| Crystal | Space group | System | Method | Remark | Result | experiment |
|---|---|---|---|---|---|---|
| Cu2InGaTe4 | I-42m | temperature: 300 | Boltzmann equation in r2SCAN | - | r2SCAN direction-averaged lattice thermal conductivity κL at 300 K 8.71 W/m-K; minimum principal component of κph(300 K) from the BTE at the r²SCAN level 7.47 W/m-K; max-to-min anisotropy ratio of the phonon thermal conductivity at 300 K from r²SCAN BTE calculations 1.25; mean relative phonon linewidth at 300 K (r2SCAN) 1.2 %; off-diagonal fraction κOD/κL at 300 K (BTE, r2SCAN) 1.00 % | - |
| monoclinic O4 Sn1 Zr1 | P2/c | temperature: 300 | Boltzmann equation in r2SCAN | - | r2SCAN direction-averaged lattice thermal conductivity κL at 300 K 12.4 W/m-K; minimum principal component of κph(300 K) from the BTE at the r²SCAN level 10.02 W/m-K; max-to-min anisotropy ratio of the phonon thermal conductivity at 300 K from r²SCAN BTE calculations 1.41; ⟨Γ/ω⟩ (phonon BTE, r2SCAN, 300 K) 1.35 %; off-diagonal fraction κOD/κL at 300 K (BTE, r2SCAN) 3.08 % | - |
| Mg3HgTe4 | I-42m | temperature: 300 | Boltzmann equation in r2SCAN | - | r2SCAN direction-averaged lattice thermal conductivity κL at 300 K 2.14 W/m-K; minimum principal component of κph(300 K) from the BTE at the r²SCAN level 2.01 W/m-K; max-to-min anisotropy ratio of the phonon thermal conductivity at 300 K from r²SCAN BTE calculations 1.10; ⟨Γ/ω⟩ (phonon BTE, r2SCAN, 300 K) 1.65 %; off-diagonal fraction κOD/κL at 300 K (BTE, r2SCAN) 3.49 % | - |
| tetragonal Cd1 Cu2 Se4 Si1 | I-42m | temperature: 300 | Boltzmann equation in r2SCAN | - | r2SCAN direction-averaged lattice thermal conductivity κL at 300 K 3.4 W/m-K; minimum principal component of κph(300 K) from the BTE at the r²SCAN level 3.03 W/m-K; max-to-min anisotropy ratio of the phonon thermal conductivity at 300 K from r²SCAN BTE calculations 1.18; ⟨Γ/ω⟩ (phonon BTE, r2SCAN, 300 K) 3.68 %; off-diagonal fraction κOD/κL at 300 K (BTE, r2SCAN) 3.37 % | - |
| tetragonal Cd1 Mg2 Se4 Zn1 | I-4 | temperature: 300 | Boltzmann equation in r2SCAN | - | r2SCAN direction-averaged lattice thermal conductivity κL at 300 K 7.2 W/m-K; minimum principal component of κph(300 K) from the BTE at the r²SCAN level 6.88 W/m-K; max-to-min anisotropy ratio of the phonon thermal conductivity at 300 K from r²SCAN BTE calculations 1.08; ⟨Γ/ω⟩ (phonon BTE, r2SCAN, 300 K) 0.92 %; off-diagonal fraction κOD/κL at 300 K (BTE, r2SCAN) 1.28 % | - |
| tetragonal Gd4 Na1 S5 | I4/m | temperature: 300 | Boltzmann equation in r2SCAN | without scattering by electrons or spins; metallic, and in good metals electrons carry most of the heat; the lattice part leaves out scattering by electrons, so may be too high | r2SCAN direction-averaged lattice thermal conductivity κL at 300 K 24.99 W/m-K; minimum principal component of κph(300 K) from the BTE at the r²SCAN level 21.90 W/m-K; max-to-min anisotropy ratio of the phonon thermal conductivity at 300 K from r²SCAN BTE calculations 1.42 | - |
| orthorhombic ordered Mg0.75Cd0.25Se | Pmn2_1 | temperature: 300 | Boltzmann equation in r2SCAN | - | r2SCAN direction-averaged lattice thermal conductivity κL at 300 K 6.67 W/m-K; minimum principal component of κph(300 K) from the BTE at the r²SCAN level 5.90 W/m-K; max-to-min anisotropy ratio of the phonon thermal conductivity at 300 K from r²SCAN BTE calculations 1.25; ⟨Γ/ω⟩ (phonon BTE, r2SCAN, 300 K) 0.92 %; off-diagonal fraction κOD/κL at 300 K (BTE, r2SCAN) 1.61 % | - |
| orthorhombic ordered Mg0.5Zn0.5S | Pna2_1 | temperature: 300 | Boltzmann equation in r2SCAN | - | r2SCAN direction-averaged lattice thermal conductivity κL at 300 K 12.6 W/m-K; minimum principal component of κph(300 K) from the BTE at the r²SCAN level 11.76 W/m-K; max-to-min anisotropy ratio of the phonon thermal conductivity at 300 K from r²SCAN BTE calculations 1.14; ⟨Γ/ω⟩ (phonon BTE, r2SCAN, 300 K) 1.05 %; off-diagonal fraction κOD/κL at 300 K (BTE, r2SCAN) 1.42 % | - |
| cubic Ba2 In1 O6 Ta1 | Fm-3m | temperature: 300 | Boltzmann equation in r2SCAN | - | r2SCAN direction-averaged lattice thermal conductivity κL at 300 K 6.59 W/m-K; minimum principal component of κph(300 K) from the BTE at the r²SCAN level 6.59 W/m-K; max-to-min anisotropy ratio of the phonon thermal conductivity at 300 K from r²SCAN BTE calculations 1.00; mean relative phonon linewidth at 300 K (r2SCAN) 2.1 %; off-diagonal fraction κOD/κL at 300 K (BTE, r2SCAN) 5.78 % | - |
| YWN2 | P-1 | temperature: 300 | Boltzmann equation in r2SCAN | - | r2SCAN direction-averaged lattice thermal conductivity κL at 300 K 13.68 W/m-K; minimum principal component of κph(300 K) from the BTE at the r²SCAN level 11.61 W/m-K; max-to-min anisotropy ratio of the phonon thermal conductivity at 300 K from r²SCAN BTE calculations 1.40; ⟨Γ/ω⟩ (phonon BTE, r2SCAN, 300 K) 0.67 %; off-diagonal fraction κOD/κL at 300 K (BTE, r2SCAN) 1.22 % | - |
| trigonal ordered In0.5Al0.5N | P3m1 | temperature: 300 | Boltzmann equation in r2SCAN | - | r2SCAN direction-averaged lattice thermal conductivity κL at 300 K 89.0 W/m-K; minimum principal component of κph(300 K) from the BTE at the r²SCAN level 70.35 W/m-K; max-to-min anisotropy ratio of the phonon thermal conductivity at 300 K from r²SCAN BTE calculations 1.40; ⟨Γ/ω⟩ (phonon BTE, r2SCAN, 300 K) 0.36 %; off-diagonal fraction κOD/κL at 300 K (BTE, r2SCAN) 0.04 % | - |
| BeAl2SiN4 | Pmn21 | temperature: 300 | Boltzmann equation in r2SCAN | - | r2SCAN direction-averaged lattice thermal conductivity κL at 300 K 91.2 W/m-K; minimum principal component of κph(300 K) from the BTE at the r²SCAN level 79.72 W/m-K; max-to-min anisotropy ratio of the phonon thermal conductivity at 300 K from r²SCAN BTE calculations 1.22; mean relative phonon linewidth at 300 K (r2SCAN) 0.3 %; off-diagonal fraction κOD/κL at 300 K (BTE, r2SCAN) 0.26 % | - |
| MgZn2Te3 | Cmc21 | temperature: 300 | Boltzmann equation in r2SCAN | - | r2SCAN direction-averaged lattice thermal conductivity κL at 300 K 12.3 W/m-K; minimum principal component of κph(300 K) from the BTE at the r²SCAN level 10.94 W/m-K; max-to-min anisotropy ratio of the phonon thermal conductivity at 300 K from r²SCAN BTE calculations 1.26; mean relative phonon linewidth at 300 K (r2SCAN) 1.1 %; off-diagonal fraction κOD/κL at 300 K (BTE, r2SCAN) 1.00 % | - |
| kesterite-type Cu2ZnGeSe4 | - | temperature: 300 | Boltzmann equation in r2SCAN | - | r2SCAN direction-averaged lattice thermal conductivity κL at 300 K 6.39 W/m-K; minimum principal component of κph(300 K) from the BTE at the r²SCAN level 6.36 W/m-K; max-to-min anisotropy ratio of the phonon thermal conductivity at 300 K from r²SCAN BTE calculations 1.01; ⟨Γ/ω⟩ (phonon BTE, r2SCAN, 300 K) 2.22 %; off-diagonal fraction κOD/κL at 300 K (BTE, r2SCAN) 2.00 % | Cu2ZnGeSe4 (phase not stated): thermal conductivity = 3.21 W/(m K) (300 K) |
| monoclinic Nb1 O4 Tl1 | C2/c | temperature: 300 | Boltzmann equation in r2SCAN | - | r2SCAN direction-averaged lattice thermal conductivity κL at 300 K 2.33 W/m-K; minimum principal component of κph(300 K) from the BTE at the r²SCAN level 1.27 W/m-K; max-to-min anisotropy ratio of the phonon thermal conductivity at 300 K from r²SCAN BTE calculations 2.38; ⟨Γ/ω⟩ (phonon BTE, r2SCAN, 300 K) 5.18 %; off-diagonal fraction κOD/κL at 300 K (BTE, r2SCAN) 22.10 % | - |
| langasite-type Ca3Ga2Ge4O14 | - | temperature: 300 | Boltzmann equation in r2SCAN | - | r2SCAN direction-averaged lattice thermal conductivity κL at 300 K 1.23 W/m-K; minimum principal component of κph(300 K) from the BTE at the r²SCAN level 1.10 W/m-K; max-to-min anisotropy ratio of the phonon thermal conductivity at 300 K from r²SCAN BTE calculations 1.36; ⟨Γ/ω⟩ (phonon BTE, r2SCAN, 300 K) 6.81 %; off-diagonal fraction κOD/κL at 300 K (BTE, r2SCAN) 57.15 % | - |
| tetragonal Ag1 In1 Te4 Zn2 | I-4 | temperature: 300 | Boltzmann equation in r2SCAN | - | r2SCAN direction-averaged lattice thermal conductivity κL at 300 K 3.8 W/m-K; minimum principal component of κph(300 K) from the BTE at the r²SCAN level 3.62 W/m-K; max-to-min anisotropy ratio of the phonon thermal conductivity at 300 K from r²SCAN BTE calculations 1.07; ⟨Γ/ω⟩ (phonon BTE, r2SCAN, 300 K) 1.63 %; off-diagonal fraction κOD/κL at 300 K (BTE, r2SCAN) 2.28 % | - |
| rhombohedral Al2 Ca3 O6 | R3c | temperature: 300 | Boltzmann equation in r2SCAN | - | r2SCAN direction-averaged lattice thermal conductivity κL at 300 K 1.58 W/m-K; minimum principal component of κph(300 K) from the BTE at the r²SCAN level 1.57 W/m-K; max-to-min anisotropy ratio of the phonon thermal conductivity at 300 K from r²SCAN BTE calculations 1.02; ⟨Γ/ω⟩ (phonon BTE, r2SCAN, 300 K) 4.45 %; off-diagonal fraction κOD/κL at 300 K (BTE, r2SCAN) 63.50 % | - |
| zinc-blende GaP | F-43m | temperature: 300 | Boltzmann equation in r2SCAN | - | r2SCAN direction-averaged lattice thermal conductivity κL at 300 K 102.2 W/m-K; minimum principal component of κph(300 K) from the BTE at the r²SCAN level 102.16 W/m-K; max-to-min anisotropy ratio of the phonon thermal conductivity at 300 K from r²SCAN BTE calculations 1.00; ⟨Γ/ω⟩ (phonon BTE, r2SCAN, 300 K) 0.59 %; off-diagonal fraction κOD/κL at 300 K (BTE, r2SCAN) 0.40 % | thermal conductivity = 100 W/(m K) (300 K) |
| monoclinic Hf1 O4 V1 | P2/c | temperature: 300 | Boltzmann equation in r2SCAN | without scattering by spins | r2SCAN direction-averaged lattice thermal conductivity κL at 300 K 8.72 W/m-K; minimum principal component of κph(300 K) from the BTE at the r²SCAN level 6.48 W/m-K; max-to-min anisotropy ratio of the phonon thermal conductivity at 300 K from r²SCAN BTE calculations 1.56 | - |
| Y9Sc2Ga3S21 | R3 | temperature: 300 | Boltzmann equation in r2SCAN | - | r2SCAN direction-averaged lattice thermal conductivity κL at 300 K 1.59 W/m-K; minimum principal component of κph(300 K) from the BTE at the r²SCAN level 1.46 W/m-K; max-to-min anisotropy ratio of the phonon thermal conductivity at 300 K from r²SCAN BTE calculations 1.28; ⟨Γ/ω⟩ (phonon BTE, r2SCAN, 300 K) 1.92 %; off-diagonal fraction κOD/κL at 300 K (BTE, r2SCAN) 22.75 % | - |
| orthorhombic As1 O3 Sc1 | Pnma | temperature: 300 | Boltzmann equation in r2SCAN | - | r2SCAN direction-averaged lattice thermal conductivity κL at 300 K 6.62 W/m-K; minimum principal component of κph(300 K) from the BTE at the r²SCAN level 6.01 W/m-K; max-to-min anisotropy ratio of the phonon thermal conductivity at 300 K from r²SCAN BTE calculations 1.26; ⟨Γ/ω⟩ (phonon BTE, r2SCAN, 300 K) 2.19 %; off-diagonal fraction κOD/κL at 300 K (BTE, r2SCAN) 8.44 % | - |
| MgBe2Te3 | Cmc21 | temperature: 300 | Boltzmann equation in r2SCAN | - | r2SCAN direction-averaged lattice thermal conductivity κL at 300 K 16.93 W/m-K; minimum principal component of κph(300 K) from the BTE at the r²SCAN level 15.33 W/m-K; max-to-min anisotropy ratio of the phonon thermal conductivity at 300 K from r²SCAN BTE calculations 1.20; mean relative phonon linewidth at 300 K (r2SCAN) 0.6 %; off-diagonal fraction κOD/κL at 300 K (BTE, r2SCAN) 0.46 % | - |
| half-Heusler ScPtSb | - | temperature: 300 | Boltzmann equation in r2SCAN | - | r2SCAN direction-averaged lattice thermal conductivity κL at 300 K 12.1 W/m-K; minimum principal component of κph(300 K) from the BTE at the r²SCAN level 12.10 W/m-K; max-to-min anisotropy ratio of the phonon thermal conductivity at 300 K from r²SCAN BTE calculations 1.00; ⟨Γ/ω⟩ (phonon BTE, r2SCAN, 300 K) 0.64 %; off-diagonal fraction κOD/κL at 300 K (BTE, r2SCAN) 0.52 % | - |
| tetragonal Ge1 Mg1 O6 Te1 | P4_2nm | temperature: 300 | Boltzmann equation in r2SCAN | - | r2SCAN direction-averaged lattice thermal conductivity κL at 300 K 23.52 W/m-K; minimum principal component of κph(300 K) from the BTE at the r²SCAN level 22.20 W/m-K; max-to-min anisotropy ratio of the phonon thermal conductivity at 300 K from r²SCAN BTE calculations 1.18; ⟨Γ/ω⟩ (phonon BTE, r2SCAN, 300 K) 0.81 %; off-diagonal fraction κOD/κL at 300 K (BTE, r2SCAN) 1.52 % | - |
| rhombohedral Br6 Ir1 Mn1 | R-3 | temperature: 300 | Boltzmann equation in r2SCAN | without scattering by electrons or spins | r2SCAN direction-averaged lattice thermal conductivity κL at 300 K 1.37 W/m-K; minimum principal component of κph(300 K) from the BTE at the r²SCAN level 1.25 W/m-K; max-to-min anisotropy ratio of the phonon thermal conductivity at 300 K from r²SCAN BTE calculations 1.29 | - |
| orthorhombic Cu1 Ga1 S1 Te1 | I2_12_12_1 | temperature: 300 | Boltzmann equation in r2SCAN | - | r2SCAN direction-averaged lattice thermal conductivity κL at 300 K 5.5 W/m-K; minimum principal component of κph(300 K) from the BTE at the r²SCAN level 5.29 W/m-K; max-to-min anisotropy ratio of the phonon thermal conductivity at 300 K from r²SCAN BTE calculations 1.09; ⟨Γ/ω⟩ (phonon BTE, r2SCAN, 300 K) 2.80 %; off-diagonal fraction κOD/κL at 300 K (BTE, r2SCAN) 2.02 % | - |
| monoclinic Cu1 Ga1 S1 Se1 | Cc | temperature: 300 | Boltzmann equation in r2SCAN | - | r2SCAN direction-averaged lattice thermal conductivity κL at 300 K 7.43 W/m-K; minimum principal component of κph(300 K) from the BTE at the r²SCAN level 6.49 W/m-K; max-to-min anisotropy ratio of the phonon thermal conductivity at 300 K from r²SCAN BTE calculations 1.27; ⟨Γ/ω⟩ (phonon BTE, r2SCAN, 300 K) 2.11 %; off-diagonal fraction κOD/κL at 300 K (BTE, r2SCAN) 1.74 % | - |
| orthorhombic In2 K2 O6 Pb1 | Cmcm | temperature: 300 | Boltzmann equation in r2SCAN | - | r2SCAN direction-averaged lattice thermal conductivity κL at 300 K 4.93 W/m-K; minimum principal component of κph(300 K) from the BTE at the r²SCAN level 2.26 W/m-K; max-to-min anisotropy ratio of the phonon thermal conductivity at 300 K from r²SCAN BTE calculations 2.78; ⟨Γ/ω⟩ (phonon BTE, r2SCAN, 300 K) 2.32 %; off-diagonal fraction κOD/κL at 300 K (BTE, r2SCAN) 6.36 % | - |
| MgAl2GeN4 | Pmn21 | temperature: 300 | Boltzmann equation in r2SCAN | - | r2SCAN direction-averaged lattice thermal conductivity κL at 300 K 88.6 W/m-K; minimum principal component of κph(300 K) from the BTE at the r²SCAN level 83.68 W/m-K; max-to-min anisotropy ratio of the phonon thermal conductivity at 300 K from r²SCAN BTE calculations 1.10; ⟨Γ/ω⟩ (phonon BTE, r2SCAN, 300 K) 0.30 %; off-diagonal fraction κOD/κL at 300 K (BTE, r2SCAN) 0.24 % | - |
| orthorhombic Al4 As4 Cd1 S1 | Imm2 | temperature: 300 | Boltzmann equation in r2SCAN | - | r2SCAN direction-averaged lattice thermal conductivity κL at 300 K 14.62 W/m-K; minimum principal component of κph(300 K) from the BTE at the r²SCAN level 9.88 W/m-K; max-to-min anisotropy ratio of the phonon thermal conductivity at 300 K from r²SCAN BTE calculations 2.02; ⟨Γ/ω⟩ (phonon BTE, r2SCAN, 300 K) 0.56 %; off-diagonal fraction κOD/κL at 300 K (BTE, r2SCAN) 0.58 % | - |
| ZnAl2GeN4 | Pmn21 | temperature: 300 | Boltzmann equation in r2SCAN | - | r2SCAN direction-averaged lattice thermal conductivity κL at 300 K 71.5 W/m-K; minimum principal component of κph(300 K) from the BTE at the r²SCAN level 63.34 W/m-K; max-to-min anisotropy ratio of the phonon thermal conductivity at 300 K from r²SCAN BTE calculations 1.20; ⟨Γ/ω⟩ (phonon BTE, r2SCAN, 300 K) 0.44 %; off-diagonal fraction κOD/κL at 300 K (BTE, r2SCAN) 0.22 % | - |